Computed values

[PBEsol] Pr3InN in Pm-3m, No. 221: net magnetic moment μ = 1.37 μB/atom
[PBE] In2TeN in Imma, No. 74: density of electronic states g(E) within roughly 0.2 eV on either side of the Fermi level = 0.514 states/eV per atom
[PET-OMat-S (machine-learned potential)] hcp Ru in P63/mmc, No. 194, biaxial ε∥ = -2.4%, (10-10) plane: volume per atom = 13.3 Å^3/atom [expt.: unstrained Ru (P63/mmc): volume = 13.57 Å³/atom (diffraction)]
[revPBE] Pb2GeSn in P3m1, No. 156: density of electronic states g(E) within roughly 0.2 eV on either side of the Fermi level = 0.591 states/eV per atom, Fermi-surface average of vF = 6.229 10⁵ m/s
[r2SCAN+D3(BJ)] Ga4SeTe5 in Cm, No. 8, under 4 GPa: ρ_calc = 6.726 g/cm^3, ⟨dNN⟩ = 2.654 angstrom
[PBE+D3(BJ)] NaHF2 in R-3m, No. 166, uniaxial strain ε = -3.6% along [0001]: theoretical bandgap = 6.81 eV
[r2SCAN] VNiGe2Si2 in F222, No. 22: theoretical bandgap = 0.00 eV
[GFN1-xTB (tight binding)] InAlP2 in P-4m2, No. 115, biaxial ε∥ = +1%, (001) plane: volume per atom = 23.9 Å^3/atom
[r2SCAN] ZrTi3O8 in P-4m2, No. 115, biaxial ε∥ = -3.6%, (110) plane: theoretical bandgap = 2.33 eV
[SevenNet-0+D3(BJ) (machine-learned potential)] CsSrI3 in Pm-3m, No. 221: bulk elastic modulus = 14 GPa
[PET-OMat-S (machine-learned potential)] Zn6S4SeTe in P3m1: formation energy = -0.70 eV atom⁻¹
[PBE] Tl2ClI, atomically thin sheet, in-plane εxx = εyy = +3%: ⟨dNN⟩ = 3.099 angstrom, vertical height h between the lowest and highest atoms = 3.247 angstrom, shortest Tl–neighbor distance in the first coordination shell = 2.952 angstrom, maximum first-shell Tl–neighbour separation r_max = 3.536 angstrom
[PBEsol] VMnAs in P4/nmm, No. 129, biaxial ε∥ = +2.25%, (100) plane (remark: doubtful: the cells may differ in a second way, such as a distortion that only some of them made, so their differences needn't come from the stated change): volume per atom = 13.5 Å^3/atom [expt.: unstrained VMnAs (P4/nmm): volume = 14.97 Å³/atom (diffraction)]
[PBE] SmTe in P63/mmc, No. 194, optimized from the NiAs prototype: density of electronic states g(E) within roughly 0.2 eV on either side of the Fermi level = 3.617 states/eV per atom, Fermi-surface average of vF = 0.297 10⁵ m/s, spin polarization around the Fermi energy = 99.09 %, max. atomic spin moment ms = 5.747 μ_B
[LDA] Co2Pd in P-3m1, No. 164, uniaxial ε_[0001] = +1.5%, ε⊥ = 0: net magnetic moment μ = 1.24 μB/atom
[r2SCAN+D3(BJ)] rutile SnO2 in P42/mnm (remark: doubtful: it includes the strain energy of another functional's geometry): formation energy = -2.01 eV atom⁻¹ [expt.: formation enthalpy = -138.8 kcal/mol (rutile)]